{"formula": "orthorhombic HgPbSe", "sg": "Cmme, #67", "xc": "r2SCAN+rVV10", "ratio of the second-largest to the largest principal plasma energy": 0.93, "solar-weighted absorptance of a planar surface [%]": 54, "visible light transmission (VLT) at 10 nm film thickness [%]": 20, "−Re(ε)/Im(ε) at a wavelength of 633 nm": 0.00, "R(633 nm) [%]": 46, "633 nm reflectivity contrast between light polarizations [points]": 11}
{"formula": "rhombohedral P3Sn4", "sg": "R-3m, #166", "xc": "rev-vdW-DF2", "cell volume per atom [Å³ per atom]": 23.6}
{"formula": "orthorhombic BaMgP2Sr", "sg": "Cmc21, #36", "xc": "Boltzmann equation in r2SCAN+rVV10", "ratio of coherence conductivity κ_c to total lattice thermal conductivity κ_L at room temperature (BTE with the r2SCAN functional) [%]": 4.03, "max-to-min anisotropy ratio of the phonon thermal conductivity at room temperature from r²SCAN BTE calculations": 2.35, "r2SCAN BTE phonon thermal conductivity κ_ph in the direction of poorest heat conduction at room temperature [W/m·K]": 1.67, "⟨Γ/ω⟩ (phonon BTE, r2SCAN, 300 K) [%]": 1.65, "Tr(κ_L)/3 at room temperature from DFT (r2SCAN) and the Boltzmann transport equation [W/m·K]": 2.83}
{"formula": "Sr2RhO3", "sg": "Immm", "xc": "PBEsol+U", "remark": "without LO-TO splitting", "maximum zone-center phonon frequency (no LO-TO splitting) [1/cm]": 724}
{"formula": "monoclinic BBiO3", "sg": "P21/c, #14", "lab value": "volume 13.07 Å³/atom (diffraction)", "xc": "r2SCAN+rVV10", "cell volume per atom [Å³ per atom]": 12.8}
{"formula": "rhombohedral Pt2Sr3", "sg": "R-3, #148", "xc": "r2SCAN+rVV10", "shear modulus [GPa]": 19, "modulus of elasticity in tension [GPa]": 49}
{"formula": "orthorhombic K2Na3P3Si", "sg": "Pnma, #62", "xc": "r2SCAN", "bulk elastic modulus [GPa]": 26}
{"formula": "tetragonal Ba2LaPt", "sg": "P4/nmm, #129", "xc": "vdW-DF3-opt2", "formation energy [eV/atom]": -0.57}
{"formula": "trigonal PRbSe3", "sg": "P3121, #152", "xc": "r2SCAN+rVV10", "formation energy [eV/atom]": -0.65}
{"formula": "monoclinic AlF6Na3", "sg": "P21/c, #14", "case": "(100) facet", "xc": "r2SCAN+rVV10", "valence band maximum below the vacuum level [eV]": 7.25}
{"formula": "cubic CuIr2Te4", "sg": "Fd-3m, #227", "xc": "r2SCAN", "formation energy [eV/atom]": -0.29}
{"formula": "calcio-olivine (Ca2O4Si)", "xc": "PBE0", "ε(0)": 7.6}
{"formula": "hexagonal Hf5NSi3", "sg": "P63/mcm, #193", "case": "(10-11) facet", "xc": "r2SCAN", "surface energy [J/m^2]": 2.17}
{"formula": "Pd3PtIn4", "sg": "Im-3m", "xc": "r2SCAN", "total magnetic moment per atom [Bohr magnetons per atom]": 0.00}
{"formula": "Cu2CdSiS4", "sg": "I-42m", "lab value": "Cu2CdSiS4 (Pmn21): volume 19.24 Å³/atom (diffraction)", "xc": "r2SCANh", "cell volume per atom [Å³ per atom]": 19.1}
{"formula": "rhombohedral CaN2Ta", "sg": "R-3m, #166", "xc": "r2SCAN", "lowest principal value of ρ_e-ph at room temperature from the r2SCAN functional [uOhm cm]": 53.63, "resistivity anisotropy ρ_max/ρ_min (r2SCAN)": 1.84, "phonon-limited resistivity at 77 K from the Ziman formula (r2SCAN) [uOhm cm]": 10.62, "temperature coefficient of the phonon-limited resistivity at room temperature in r2SCAN [% per K]": 0.388, "Drude relaxation time at room temperature (r2SCAN) [fs]": 2.7, "plasma energy ħω_p (r2SCAN) [eV]": 5.35}
{"formula": "cubic Ge3Sc4", "sg": "I-43d, #220", "xc": "HSE06", "remark": "without scattering by electrons; metallic, and in good metals electrons carry most of the heat; the lattice part leaves out scattering by electrons, so may be too high", "lattice thermal conductivity κ_a at room temperature (Boltzmann transport, HSE06 hybrid functional) [W/m·K]": 5.69, "κ_ph,b (300 K, HSE06 BTE) [W/m·K]": 5.69, "HSE06 lattice thermal conductivity κ_lat in the c direction at room temperature from the phonon Boltzmann equation [W/m·K]": 5.69, "κ_L,avg (300 K, isotopically pure, BTE, HSE06) [W/m·K]": 5.82, "lattice thermal conductivity along the most conductive direction at room temperature from the Boltzmann transport equation with HSE06 [W/m·K]": 5.69}
{"formula": "hexagonal Hf5Sc", "sg": "P-62m, #189", "xc": "isotropic Eliashberg theory in r2SCAN", "T_c obtained from the isotropic Eliashberg equations with the r²SCAN functional [K]": 0.0}
{"formula": "orthorhombic CoTb6Te2", "sg": "Pmc21, #26", "xc": "r2SCAN+rVV10", "cell volume per atom [Å³ per atom]": 26.2}
{"formula": "monoclinic MgO4Zn3", "sg": "Cm, #8", "xc": "r2SCAN", "lattice contribution to the thermal conductivity along a at room temperature (Boltzmann transport, r2SCAN functional) [W/m·K]": 26.78, "b-axis lattice thermal conductivity at room temperature from the Boltzmann transport equation with r2SCAN [W/m·K]": 32.00, "lattice thermal conductivity along the c axis at room temperature (BTE, r2SCAN) [W/m·K]": 26.49, "Λ_50 at room temperature (phonon BTE, r2SCAN) [nm]": 118.1, "average LTC at room temperature excluding isotope scattering, from r2SCAN Boltzmann transport calculations [W/m·K]": 30.62, "four-phonon contribution to the total scattering rate of heat-carrying phonons at room temperature (BTE, r2SCAN) [%]": 8.0}
{"formula": "InAl2P3", "sg": "Cc", "xc": "r2SCANh", "calculated direct band gap [eV]": 2.61, "calculated fundamental gap including spin–orbit effects [eV]": 2.40, "D_calc [g/cm³]": 3.30, "ΔE vs. competing phases [meV per atom]": 4}
{"formula": "monoclinic PbRhTe", "sg": "P21/c, #14", "xc": "r2SCAN", "total magnetic moment per atom [Bohr magnetons per atom]": 0.00}
{"formula": "triclinic Hf7N8", "sg": "P-1, #2", "xc": "r2SCAN", "D_calc [g/cm³]": 12.39, "ΔE vs. competing phases [meV per atom]": -5, "E_coh [eV/atom]": 7.43, "DOS at E_F [per eV per atom]": 0.20}
{"formula": "orthorhombic Cu2Pr2Sn3", "sg": "Cmcm, #63", "xc": "r2SCAN", "300 K resistivity of 8-nm-wide square nanowires calculated with the r²SCAN functional [uOhm cm]": 63.8}